Simulation summary

crystal & space group & case & experiment & method & result \\
\hline
OsO3 (osmium trioxide) & P2_1/c & - & - & r²SCAN+rVV10 & enthalpy of formation -1.0 eV per atom \\
half-Heusler NbCoSb & F-43m & - & - & r²SCAN & enthalpy of formation -0.2 eV per atom \\
MgNi2H3 & Cmce & - & - & HSE06 & calculated band gap 0.0 eV \\
Zr3Pt4Sb4 & I-42m & - & - & HSE06 & calculated smallest direct gap 1.90 eV \\
CrSn3P4 & P2/c & - & - & r²SCAN+rVV10 & volume per atom 20 Å3/atom \\
Sn2B2O7 & C2/m & - & - & r²SCAN & calculated density 5.71 g/cc; signed distance to the hull of all other phases (positive above) 100 meV atom⁻¹; E_coh per atom 5.60 eV per atom \\
RhVS3 & R3c & - & - & r²SCAN+rVV10 & net spin moment 0.4 Bohr magnetons per atom \\
Zr4Mn6InGa & P-3m1 & - & - & r²SCAN & site magnetic moment (max.) 3.59 μB; J_s 0.00 T; spin polarization ratio at the Fermi energy (absolute value) 0.00 %; energy of the lowest non-ferromagnetic order relative to the ferromagnetic state -15 meV per magnetic atom \\
AlGe & R-3m & - & - & r²SCAN & calculated density 3.47 g/cc; E_coh per atom 3.48 eV per atom; density of states at the Fermi level 0.353 per eV per atom \\
Ta2NbO8 & C2/m & - & - & r²SCAN & volume per atom 13 Å3/atom \\
Cs2GeSi & P-42c & - & - & HSE06 & calculated band gap 2.0 eV \\
FeSiB & C2/m & - & - & r²SCAN+DMFT at 600 K with a fixed double counting, paramagnetic & paramagnetic DMFT band gap 0.0 eV; largest single-axis instantaneous local moment from dynamical mean-field theory 1.66 μB; largest screened local moment along one axis from paramagnetic DMFT 0.45 μB \\
SiO & C2 & - & SiO (phase not stated): density 2.13 g/cm³ & r²SCAN & calculated density 2.43 g/cc; signed distance to the hull of all other phases (positive above) 51 meV atom⁻¹; E_coh per atom 5.97 eV per atom \\
Al2Mo4O9 & P-3 & - & - & r²SCAN+U & calculated band gap 3.1 eV \\
MnV5Te6 & P-31m & - & - & r²SCAN+rVV10 & calculated smallest direct gap 0.54 eV; calculated energy gap including spin-orbit interaction 0.43 eV \\
Zr2Fe2In(130) surface & Cmmm & - & - & r²SCAN & surface energy γ 1.6 J/m2 \\
GaSnO2 & C2/m & - & - & r²SCAN+rVV10 & volume per atom 15 Å3/atom \\
LaMgSi2 & Cmcm & - & - & r²SCAN & enthalpy of formation -0.6 eV per atom \\
Li2CoSn5 & C2 & double counting: fixed, bands: pbesol, kelvin: 600 & - & PBEsol+DMFT at 600 K with a fixed double counting & relative DMFT spectral weight of the magnetic ions at the poorer gap edge (taken as 0 for no gap or a gap set by a wide band) 0.00 % \\
La3LuO6 & C2/m & - & - & r²SCAN & volume per atom 16 Å3/atom \\
parkerite-type Ni3Bi2S2 & - & - & - & derived from a Pourbaix diagram (r²SCAN, with tabulated energies of ions and oxides) & worst-case Pourbaix instability ΔG_pbx normalised per nickel atom (pH = 14, E = −0.2 to 0.2 V) 0.24 eV \\
VCo3Be2 & Cmmm & - & - & r²SCAN & enthalpy of formation -0.2 eV per atom \\
Sr2In3N2 & P2/m & - & - & r²SCAN & enthalpy of formation -0.5 eV per atom \\
Na8Sn4O11 & P1 & - & - & r²SCAN & bulk modulus B 78 GPa \\